Simulation summary

## Te2SeSO8 in Cm, -0.8% uniaxial strain along [100]
DD-r²SCANH results
calculated smallest direct gap: 5.304 eV

## NbMo3Se6Te2 in #156
vdW-DF-cx results
D(E) averaged from about 0.4 eV below to about 0.4 eV above EF: 0.279 states/eV per atom

## TaSi2 (tantalum disilicide) in #12, -3% uniaxial strain along [001], other dimensions held
r²SCAN results
⟨dNN⟩: 2.556 Å
shortest Si nearest-neighbour distance: 2.495 Å
d_max from Si to its first coordination shell: 2.807 Å

## TiCuAu in P6/mmm
PET-OMAD-S (machine-learned potential) results
cell volume per atom: 14.9 Å³/atom

## barium tantalum oxide (BaTaO3) in #221, on the lattice of BaPuO3
HSE06 results
calculated band-gap energy: 0.00 eV

## ordered Zn0.5Mg0.5Se in #8, Cm order
PBEsol results
directionally averaged hole effective mass (harmonic mean): 0.357 m_e
relative energy E_rel (reference: Pmc21 ordering): 2.872 meV per atom

## C9H3BCl4F2N2 in #2, at 1.5 GPa
rVV10 results
remark: doubtful
directionally averaged hole effective mass (harmonic mean): 2.064 m_e

## lead titanium oxide (PbTi4O9) in #5
r²SCAN results
average distance from the Ti site to its first coordination shell: 1.884 Å

## AmOBr (americium oxybromide), 2D slab, +1.5% biaxial strain in its plane
r²SCAN results
remark: doubtful
calculated band-gap energy: 0.00 eV

## ZnP2 (zinc diphosphide) in #160, on the lattice of HgP2
rev-vdW-DF2 results
bulk modulus B0: 17 GPa
experiment: ZnP2 (P43212): bulk modulus = 63.6 GPa (by ultrasound, on a single crystal)

## palladium chromium telluride (Pd2CrTe4) in #12, spins up-up-down-down
LDA results
calculated band-gap energy: 0.00 eV

## Nb-Co-Al compound Nb3Co4Al in #123
r²SCAN results
D(E) averaged from about 0.2 eV below to about 0.2 eV above EF: 0.571 states/eV per atom

## ordered Hf2.5Zr0.5GaO in #38
HSE06 results
cell volume per atom: 16.4 Å³/atom

## KAgC2N2 in R-3m, -3% uniaxial strain along [1-100], other dimensions held
AM05 results
remark: doubtful
directionally averaged hole effective mass (harmonic mean): 2.683 m_e

## 1T-titanium diselenide, at 0.5 GPa
LDA+SOC results
D(E) averaged from about 0.2 eV below to about 0.2 eV above EF: 0.343 states/eV per atom
Fermi velocity averaged over the Fermi surface: 3.633 10⁵ m/s

## C10H8 (naphthalene) in #14, at 1 GPa
TASK results
average electron effective mass: 3.53 m_e